Calculated properties

Crystal & Space group & System & Theory & Remark & Result & expt. \\
\hline
tetragonal Sc$_{4}$TiN$_{4}$ & I4/m & - & PBEsol & - & ΔE$_{f}$ -1.83 eV/atom & - \\
Na2BaPtO4 & I-4m2, no. 119 & - & OFR2 & - & DOS near E$_{F}$ (about ±0.2 eV) 1.275 states/eV per atom & - \\
trigonal Sc$_{2}$InN$_{3}$ & P$\bar{3}$m1 & -0.5% uniaxial strain along [0001] & PBEsol & - & strain energy E$_{s}$ 0.346 meV atom⁻¹; uniaxial tensile stress (negative in compression) -1.719 GPa & - \\
tetragonal Pd$_{2}$Cu$_{2}$InSn & I4mm & +0.8% biaxial strain in the (110) plane & PBEsol+SOC & - & computed band gap 0.00 eV & - \\
Ca2PF & Pmmn & +3% biaxial strain in the (001) plane & GW (G₀W₀@HSE06) & - & computed band gap 2.81 eV & - \\
tetragonal TaMoN & P4/nmm & - & LDA & - & V/N 12.0 A^3/atom & volume 12.34 Å³/atom (diffraction) \\
cubic LuCu$_{4}$In & F$\bar{4}$3m & +3.6% biaxial strain in the (001) plane & r²SCAN & - & softest optical mode frequency at q = 0 (negative if unstable) 98.68 cm⁻¹ & - \\
tetragonal GeS$_{2}$ (germanium disulphide) & I$\bar{4}$2d & - & HISS & - & computed band gap 4.34 eV & GeS2 (phase not stated): band gap 3.4 eV \\
trigonal Cr$_{2}$Fe & P$\bar{3}$m1 & at 2.5 GPa & SevenNet-l3i5 (machine-learned potential) & - & softest optical mode frequency at q = 0 (negative if unstable) 134.9 cm⁻¹ & - \\
SrIn5 & P6/mmm & +1.12% shear strain between [11-20] and [0001] & HSE06 & - & DOS near E$_{F}$ (about ±0.2 eV) 0.482 states/eV per atom; strain energy E$_{s}$ 0.209 meV atom⁻¹; τ 0.207 GPa & - \\
chalcopyrite silver gallium disulfide & - & +1.5% uniaxial strain along [001] & PBEsol & doubtful & mean clamped-ion dielectric constant 7.643; directionally averaged long-wavelength refractive index 2.764 & unstrained AgGaS2 (chalcopyrite, I-42d): electronic permittivity 5.7, refractive index 2.4 (mid-infrared) \\
tetragonal Cu$_{2}$ZnSnS$_{4}$ (copper zinc tin sulphide) & P$\bar{4}$2m & -1.2% biaxial strain in the (001) plane & rVV10 & - & DOS near E$_{F}$ (about ±0.2 eV) 0.109 states/eV per atom; strain energy E$_{s}$ 1.526 meV atom⁻¹; average in-plane normal stress (+ tensile, − compressive) -0.949 GPa & - \\
tetragonal WNi$_{4}$ & I4/m & +1% uniaxial strain along [100] & CHGNet 0.3.0 (machine-learned potential) & - & softest optical mode frequency at q = 0 (negative if unstable) 110.6 cm⁻¹ & - \\
gray arsenic & R$\bar{3}$m & -3% uniaxial strain along [11-20], other dimensions held & LDA & - & softest optical mode frequency at q = 0 (negative if unstable) 151.0 cm⁻¹ & - \\
tetragonal Pd$_{4}$Au$_{3}$Al & I4/mmm & - & r2SCAN+SOC & - & ΔE$_{f}$ -0.38 eV/atom & - \\
orthorhombic In$_{2}$Ga$_{2}$N$_{3}$As & Pmm2 & +2.4% biaxial strain in the (010) plane & HSE03 & - & V/N 16.4 A^3/atom & - \\
orthorhombic BaZnO$_{2}$ (barium zinc oxide) & Cmcm & at 5 GPa & r²SCAN & - & lattice thermal conductivity at 300 K, averaged over x, y and z 6.557 W/m-K; directionally averaged lattice thermal conductivity at 300 K without isotope scattering 6.610 W/m-K & - \\
cubic MgHfNi$_{2}$ & Fm$\bar{3}$m & - & PBEsol & - & bulk modulus K 138 GPa & - \\
tetragonal Ta$_{3}$ZrW$_{2}$ & P4/mmm & - & PET-OMat-S (machine-learned potential) & - & softest optical mode frequency at q = 0 (negative if unstable) 58.85 cm⁻¹ & - \\
orthorhombic Ti$_{3}$Ta$_{2}$NbFe$_{3}$Ru$_{3}$ & Cmm2 & - & PET-OMat-S (machine-learned potential) & - & polycrystalline shear modulus in the Voigt-Reuss-Hill approximation 76.48 GPa; modulus of elasticity (Hill average) 203.1 GPa; Poisson's ratio (Hill) 0.328; aggregate compressional wave velocity V$_{P}$ 5.429 km s⁻¹; polycrystalline shear wave velocity 2.746 km s⁻¹; θ$_{D}$^el 375.1 K & - \\
monoclinic SnTiS$_{2}$Se$_{2}$ & C2 & - & PET-OMAD-S (machine-learned potential) & doubtful: it relaxed to a cell whose proportions differ from the given one's by over 8% & V/N 30.1 A^3/atom & - \\
2H-tantalum(IV) selenide & P6$_{3}$/mmc & - & rev-vdW-DF2 & - & V/N 22.5 A^3/atom & volume 21.58 Å³/atom (diffraction) \\
tetragonal La$_{2}$PdCu & P4/mmm & - & HSE06 & - & elastic tensor component C$_{13}$ 43.33 GPa; elastic tensor component C$_{33}$ 93.37 GPa; elastic tensor component C$_{44}$ 11.89 GPa; Poisson's ratio (Hill) 0.369; aggregate compressional wave velocity V$_{P}$ 3.340 km s⁻¹; polycrystalline shear wave velocity 1.522 km s⁻¹ & - \\
orthorhombic Li$_{2}$ZnBr$_{2}$Cl$_{2}$ & Cmm2 & - & DD-r2SCANH+SOC & - & computed band gap 7.13 eV & - \\